MoSn2Te6 in R-3 | DFT (LDA) | volume 28.8 Å³/atom
MgY2Te4 in P-6m2, under biaxial strain of +1% in the (0001) plane | MACE-MPA-0 (machine-learned potential) | volume 41.6 Å³/atom
K9Fe2Sn2 in Cmcm | DFT (PBE) | volume 44.4 Å³/atom
BAs in P63/mmc | DFT (LDA) | volume 17.6 Å³/atom [measured: BAs (F-43m): volume = 13.63 Å³/atom (diffraction)]
Os2B3C in Pmn2_1 | MACE-MPA-0 (machine-learned potential) | volume 8.9 Å³/atom
Mn3SnC in Pm-3m, under biaxial strain of -1% in the (001) plane | PET-OMat-S (machine-learned potential) | volume 11.6 Å³/atom
YLiH2F2 in R3m | PBE+D3(BJ) | volume 12.2 Å³/atom
NiCu2Al in R3m | EAM (force field) (remark: doubtful: it relaxed to a cell whose proportions differ from the given one's by over 8%) | volume 12.8 Å³/atom
NbWAs2P2 in Cm | DFT (r2SCAN) | volume 16.6 Å³/atom
HfSnO4 in Cmmm, under biaxial strain of +1% in the (001) plane | DFT (PBEsol) | volume 12.5 Å³/atom
HfZrSi3 in Cc | PET-OMat-S (machine-learned potential) | volume 16.5 Å³/atom
AgLiTa2S6 in Cmmm | PET-OMAD-S (machine-learned potential) | volume 19.7 Å³/atom
Zr3O in P6_322, uniaxially strained by -1.5% along [11-20] | MACE-MPA-0 (machine-learned potential) | volume 18.2 Å³/atom [measured: unstrained Zr3O (R-3c): volume = 17.83 Å³/atom (diffraction)]
MnFeCo2Pt2Ni2 in P4/mmm | PET-OMat-S (machine-learned potential) | volume 12.5 Å³/atom
BaPCl in Cc, under biaxial strain of -3% in the (001) plane | DFT (r2SCAN) | volume 30.1 Å³/atom
Cd3B2Pb3C2 in P-6m2, pressure: 8 GPa | DFT (PBE) | volume 18.2 Å³/atom
Cd4SiS6 in Cc | DFT (PBEsol) | volume 22.6 Å³/atom [measured: volume = 22.78 Å³/atom (diffraction)]
NbMo2ReS8 in P-6m2 | PBE+D3(BJ) | volume 17.6 Å³/atom
Ge2SiN4 in Pm, uniaxially strained by +2% along [010] | PET-OMAD-S (machine-learned potential) | volume 11.9 Å³/atom
SrZrO3 in P4mm | DFT (PBE) | volume 14.6 Å³/atom [measured: SrZrO3 (Pnma): volume = 13.79 Å³/atom (diffraction)]
AgTaS3 in R3c | DFT (PBEsol) | volume 19.6 Å³/atom [measured: AgTaS3 (Cmc21): volume = 18.39 Å³/atom (diffraction)]
orthorhombic BaTiO3, under biaxial strain of +2% in the (010) plane | DFT (PBEsol) | volume 13.3 Å³/atom [measured: unstrained BaTiO3 (Amm2): volume = 12.87 Å³/atom (diffraction)]
ordered W0.5Mo0.5O3 in P4cc, under biaxial strain of -2.4% in the (001) plane | DFT (PBEsol) | volume 13.0 Å³/atom
Ti5Se4 in I4/m, under biaxial strain of -0.75% in the (001) plane | PET-MAD-S 1.6 (machine-learned potential) | volume 18.0 Å³/atom
ordered In0.75Ga0.25Te in I422, under biaxial strain of +1.5% in the (110) plane | DFT (LDA) | volume 29.8 Å³/atom
PtPd2NiSi4 in Pm, +3% biaxial strain in the (001) plane | DFT (PBEsol) | volume 14.4 Å³/atom
Si3C in P2_1/m | DFT (PBE) | volume 15.6 Å³/atom
BaPbTi2O6 in I4mm | MACE-MPA-0 (machine-learned potential) (remark: doubtful: it relaxed to a cell whose proportions differ from the given one's by over 8%) | volume 13.8 Å³/atom
hcp Cu in P6_3/mmc | PET-OMat-S (machine-learned potential) | volume 11.8 Å³/atom [measured: Cu (Fm-3m): volume = 11.58 Å³/atom (diffraction)]
Ga6InSb7 in R3m | DFT (PBE) | volume 31.0 Å³/atom
Sb4O5S5 in P-1 | DFT (PBEsol) | volume 21.9 Å³/atom
B13C2 in R-3m, under biaxial strain of -1.5% in the (10-10) plane | MACE-MPA-0 (machine-learned potential) | volume 7.3 Å³/atom